Computed values

Calculations on As2CeCu [P4/nmm, tetragonal] with r2SCAN+rVV10 yield a volume per atom of 19.4 A^3/atom. With r2SCAN+rVV10, we obtain for BrGdS [Pmmn, orthorhombic] a volume per atom of 29.7 A^3/atom. As measured, BV (Cmcm) has a volume of 9.43 Å³/atom (diffraction). With PBE, we obtain for CrB-type BV a volume per atom of 9.1 A^3/atom. With LDA, we obtain for Ga2MgPd2Sn [R3m, rhombohedral] a volume per atom of 18.3 A^3/atom. As measured, BP (F-43m) has a volume of 11.77 Å³/atom (diffraction). With r2SCAN, we obtain for BP [P3m1, trigonal] a volume per atom of 11.7 A^3/atom. Experimentally, O5SiTm2 (P21/c) has a volume of 12.20 Å³/atom (diffraction). With r2SCAN, we obtain for B-type O5SiTm2 a volume per atom of 12.8 A^3/atom. With PBE, we obtain for BiRbRh2Sb [I4mm, tetragonal] a volume per atom of 27.8 A^3/atom. Calculations on Fe3OsSi2Ti2 [R3m, rhombohedral] with r2SCAN yield a volume per atom of 11.9 A^3/atom. With r2SCAN+rVV10, we obtain for HgKSbSe3 [P21/c, monoclinic] a volume per atom of 29.6 A^3/atom. In the lab, Mn2P (P-62m) shows a volume of 12.26 Å³/atom (diffraction). Calculations on hexagonal Mn2P with r2SCAN yield a volume per atom of 12.4 A^3/atom. Calculations on RaRh4Ge3 [P4/mmm] with r2SCAN yield a volume per atom of 19.6 A^3/atom. In experiments on AsCo (Pnma), the volume is 13.52 Å³/atom (diffraction). With r2SCAN, we obtain for AsCo [Pnma, orthorhombic] a volume per atom of 13.2 A^3/atom.